Crystal; Symmetry; System; Theory; V/N [Å³/atom]; measured
PbTe; P63/mmc; -2.4% (11-20) biaxial strain; PBEsol; 33.4; unstrained PbTe (Fm-3m): volume = 33.36 Å³/atom (120 K, diffraction)
Pd2CaPSi; I4mm; -; MACE-MPA-0 (machine-learned potential); 17.3; -
Sn3Ge5; P-43m; -; PET-OMat-S (machine-learned potential); 28.5; -
Al2Cu3Ta; P4/mmm; -; revTPSS; 13.3; -
CdLiAs; R-3m; -; BEEF-vdW; 23.4; -
MoV6; R-3; +3% (0001) biaxial strain; HSE06; 13.4; -
In3AlP3Sb; Pm; under uniaxial strain of +1.2% in the [100] direction; LDA; 25.6; -
ZrSSe; R-3m; -; HSE06+D3(BJ); 22.9; -
Ga3PtLa; Fmm2; -; PET-OMAD-S (machine-learned potential); 19.5; -
Si2GeSn; Fmm2; -; PBEsol; 25.2; -
Co2ZrGe2; I4/mmm; +0.8% biaxial strain in the (110) plane; PET-OMat-S (machine-learned potential); 14.9; -
Au4GeBi2S; I4/mmm; -; HISS; 21.4; -
Ga2Ag2S3Te; C2; -; HSE06; 23.8; -
BiLiRb2; Cmcm; +1% (001) biaxial strain; vdW-DF-C09; 40.2; -
RhZrHf2; P4/mmm; -; SG4; 19.2; -
Sn2NaKBr6; R3; -; PET-OMat-S (machine-learned potential); 37.4; -
Hf2Ta2CN; Cmmm; -; r²SCAN+SOC; 14.7; -
SrO2; Immm; at 2.5 GPa; PET-MAD-S 1.6 (machine-learned potential); 14.8; SrO2 (I4/mmm) at ambient pressure: volume = 13.76 Å³/atom (diffraction)
Ti2RhPtPb2; P-6m2; -; rev-vdW-DF2; 18.1; -
CuPt5; Cmmm; -; PBEsol; 14.5; -
ZnSn2MgTe4; C2/m; -; PET-MAD-S 1.6 (machine-learned potential); 28.5; -
SiGe9; I-4m2; under uniaxial strain of -0.8% in the [110] direction; PET-OMAD-S (machine-learned potential); 22.4; -
MgSiP2; Cm; -; HSE06; 20.9; MgSiP2 (I-42d): volume = 20.65 Å³/atom (diffraction)
InAgCaSi2; I-4m2; -; MACE-MPA-0 (machine-learned potential); 20.9; -